First-principles data

| crystal | symmetry | system | theory | remark | result | expt. |
|---|---|---|---|---|---|---|
| Co3RuSi8 | Cmmm | - | DFT (PBE) | - | electronic DOS in a window of about ±0.4 eV centered on the Fermi energy 0.397 states/eV per atom | - |
| AgCuHgI4 | P222 | +0.8% biaxial strain in the (100) plane | GFN1-xTB (tight binding) | - | strain energy per atom 0.343 meV per atom; average in-plane normal stress (+ tensile, − compressive) 0.187 GPa | - |
| orthorhombic GeSe | - | - | DFT-LDA | - | bulk modulus 40 GPa | bulk modulus = 37.9 GPa |
| LaLuSc2O6 | I-42m, no. 121 | - | SevenNet-0 (machine-learned potential) | without LO-TO splitting | maximum zone-center phonon frequency (no LO-TO splitting) 747 cm-1 | - |
| SrPbBr4 | P4/nmm | at 2 GPa | rev-vdW-DF2 | - | V/N 29 A^3/atom | - |
| W4S3Se3Te2 | P3m1 | - | rev-vdW-DF2 | - | calculated energy gap 0.5 eV | - |
| WMoS6 | P4mm | - | WC | - | formation energy per atom -0.1 eV atom⁻¹ | - |
| GeS | - | 2D form, biaxial in-plane strain ε = -1.5% | MACE-MPA-0 (machine-learned potential) | - | lowest optical-branch frequency at the BZ center (negative for an imaginary mode) 83.10 cm-1 | - |
| In3As2Sb | I-4m2, no. 119 | - | DFT (r2SCAN) | - | V/N 30 A^3/atom | - |
| cubic GeTiO3 | - | - | DFT (PBE) | - | lowest optical-branch frequency at the BZ center (negative for an imaginary mode) -236.1 cm-1 | - |
| lonsdaleite Si | - | (10-10) in-plane biaxial strain of -0.5% | SCC-DFTB (tight binding) | - | conduction-band effective mass 0.11 mₑ | unstrained Si (phase not stated): electron mass = 0.19 m_e (lowest value of the anisotropic mass) |
| PdHgPb4 | I422, no. 97 | +1% [001] uniaxial strain | DFT (PBE) | - | electronic DOS in a window of about ±0.2 eV centered on the Fermi energy 0.417 states/eV per atom; strain energy per atom 0.323 meV per atom; uniaxial tensile stress (negative in compression) 0.412 GPa | - |
| LaSc3O6 | P3m1, no. 156 | - | DFT (PBE) | doubtful: it includes the strain energy of another functional's geometry | formation energy per atom -3.3 eV atom⁻¹ | - |
| Co3Cu | C2/m, no. 12 | - | MACE-MPA-0 (machine-learned potential) | without LO-TO splitting | maximum zone-center phonon frequency (no LO-TO splitting) 260 cm-1 | - |
| HfSSe | - | 2D form | rSCAN | without LO-TO splitting | maximum zone-center phonon frequency (no LO-TO splitting) 314 cm-1 | - |
| simple cubic Ge | Pm-3m, no. 221 | - | DFT (PBE) | - | mass density 6.052 g/cm3; mean nearest-neighbour distance 2.711 Å; length of lattice vector a 2.711 Å; Ge-site bond length averaged over the 3 nearest neighbours 2.711 Å | Ge (diamond cubic, Fd-3m): density = 5.323 g/cm³ (293 K) |
| Ti2SSe3 | P3m1 | - | optB88-vdW | - | lowest optical-branch frequency at the BZ center (negative for an imaginary mode) 17.88 cm-1 | - |
| wurtzite SiGe | P63mc | +3.6% biaxial strain in the (0001) plane | DFT-LDA | - | lowest optical-branch frequency at the BZ center (negative for an imaginary mode) 71.68 cm-1 | - |
| AgP2BiSe6 | - | 2D form, biaxial in-plane strain ε = -3% | DFT (PBE) | - | hole effective mass (harmonic mean over directions) 1.204 mₑ; strain energy per atom 12.26 meV per atom; average in-plane stress (tensile positive) -1.805 N/m | - |
| LiScCu2O4 | P4/mmm, no. 123 | - | WC | - | electronic DOS in a window of about ±0.2 eV centered on the Fermi energy 0.205 states/eV per atom | - |
| BaSrHfZrO6 | P42/m, no. 84 | - | hybrid DFT (HSE06) | - | calculated smallest direct gap 5.284 eV | - |
| TiSiO4 | Cmmm, no. 65 | +1.5% [001] uniaxial strain | DFT (PBEsol) | - | V/N 9 A^3/atom | - |
| wurtzite ZnO | - | (0001) in-plane biaxial strain of -1.6% | Tersoff (force field) | - | V/N 12 A^3/atom | unstrained ZnO (P63mc): volume = 11.80 Å³/atom (diffraction) |
| BaSrHfTiO6 | Pmmm | +2% biaxial strain in the (100) plane, other dimensions held | PET-OMAD-S (machine-learned potential) | - | strain energy per atom 12.68 meV per atom; average in-plane normal stress (+ tensile, − compressive) 7.377 GPa | - |